Computed values

Formula & Space group & Case & Method & Remark & Result & expt. \\
\hline
MgZnSe$_{2}$ & R3m & (0001) in-plane biaxial strain of -3.6%, no out-of-plane cell relaxation & evGW0@r2SCAN & - & calculated smallest direct gap 3.607 eV & - \\
CuH2N & P-421m & - & HSEsol & - & calculated smallest direct gap 1.521 eV & - \\
half-Heusler TiPtGe & F-43m & +1.5% biaxial strain in the (110) plane & mBEEF & - & calculated smallest direct gap 1.831 eV & - \\
Mg$_{5}$CdO$_{6}$ & P$\bar{6}$m2 & - & PBE0-1/3 & - & calculated smallest direct gap 4.702 eV; median energy of the optical transitions 13.28 eV & - \\
CsRbLi$_{2}$I$_{4}$ & Imm2 & (100)-plane biaxial strain: -1% & LDA & - & calculated smallest direct gap 3.396 eV & - \\
MgGa$_{2}$SiN$_{4}$ & I$\bar{4}$2m & under 9 GPa pressure & evGW0@r2SCAN & - & calculated smallest direct gap 5.317 eV & - \\
Sr$_{3}$Ag$_{2}$Mg$_{2}$P$_{4}$ & P$\bar{3}$m1 & (10$\bar{1}$0) in-plane biaxial strain of +2%, no out-of-plane cell relaxation & r2SCAN+rVV10 & - & calculated smallest direct gap 0.743 eV & - \\
KNa4CuO2Se & P4/mmm & - & LDA+U & - & calculated smallest direct gap 1.704 eV & - \\
SrCuH$_{3}$ & Cmc2$_{1}$ & - & PBEsol & - & calculated smallest direct gap 0.963 eV & - \\
Pb2O3 & P21/c & at 16 GPa & r2SCAN & - & calculated smallest direct gap 1.473 eV & - \\
Zn2SnO4 & I-42m & - & DD-r2SCANH & - & calculated smallest direct gap 3.761 eV & - \\
YCd2NbO6 & R3 & - & r2SCAN & - & calculated smallest direct gap 3.174 eV & - \\
α-PbO & P4/nmm & [100] axis strained uniaxially by +1.6% & rVV10 & - & calculated smallest direct gap 1.992 eV & unstrained PbO (P4/nmm): smallest direct gap 2.84 eV (300 K, optical absorption) \\
wurtz-stannite MgCu$_{2}$SiS$_{4}$ & - & (001)-plane biaxial strain: +1.5% & r2SCAN0 & - & calculated smallest direct gap 3.986 eV & unstrained MgCu2SiS4 (Pmn21): optical gap 3.2 eV (at an unstated temperature, by diffuse reflectance) \\
InGa4Sb5 & R3m & +1.2% biaxial strain in the (0001) plane & HSE06 & - & calculated smallest direct gap 0.331 eV; energy relative to the unstrained cell 3.195 meV/atom; mean in-plane stress, positive in tension 1.385 GPa & - \\
chalcopyrite ZnSnN$_{2}$ & - & [001] axis strained uniaxially by +1% & LDA & doubtful: the gap is so narrow that the bands may be crossed or inverted & calculated smallest direct gap 0.048 eV & - \\
NbRhSi & F$\bar{4}$3m & - & HSE06 & - & calculated smallest direct gap 1.506 eV & - \\
ordered In$_{0.25}$Ga$_{0.25}$Al$_{0.5}$Sb & P$\bar{4}$2m & - & evGW0@r2SCAN & - & calculated smallest direct gap 1.236 eV & - \\
Al$_{2}$NP & Pmc2$_{1}$ & under 4 GPa pressure & HSE06 & - & calculated smallest direct gap 1.640 eV & - \\
NaSrInF$_{6}$ & P312 & - & DD-r2SCANH & - & calculated smallest direct gap 11.68 eV & - \\
SnC2N2S2 & P-1 & - & MN15-L & - & calculated smallest direct gap 2.701 eV & optical gap 3.37 eV (powder, diffuse reflectance) \\
CuZn$_{2}$GaTe$_{4}$ & I$\bar{4}$2m & (100)-plane biaxial strain: -1.6% & HSE06 & - & calculated smallest direct gap 1.718 eV; energy relative to the unstrained cell 3.230 meV/atom; mean in-plane stress, positive in tension -1.166 GPa & - \\
RaPtBr$_{6}$ & R$\bar{3}$m & - & PBE0-1/3 & - & calculated smallest direct gap 3.352 eV & - \\
PbZnS$_{2}$ & Pmn2$_{1}$ & under 2 GPa pressure & GLLB-SC & - & calculated smallest direct gap 1.565 eV & - \\
MgZn2SeTeS & #8 & - & r2SCAN & - & calculated smallest direct gap 1.654 eV & - \\
Tl2AlH5 & P4/mmm & - & evGW0@r2SCAN & - & calculated smallest direct gap 2.632 eV & - \\
In$_{3}$Ga$_{4}$P$_{7}$ & R3m & in the unit cell of In$_{3}$Ga$_{4}$As$_{7}$ & HISS & - & calculated smallest direct gap 1.322 eV & - \\
RbCdCl3 & P63/mmc & - & ωB97X & - & calculated smallest direct gap 9.695 eV & - \\
MgGe$_{2}$S$_{2}$Se & Immm & - & mTASK & - & calculated smallest direct gap 1.235 eV & - \\
CuCdAlTe3 & Cm & - & HSE06 & - & calculated smallest direct gap 1.459 eV & - \\
Sr4SnS5 & R-3m & - & PBEsol & - & calculated smallest direct gap 1.738 eV & - \\
Li$_{2}$HgBr$_{4}$ & I$\bar{4}$2m & under 0.5 GPa pressure & r2SCAN+rVV10 & - & calculated smallest direct gap 2.735 eV & - \\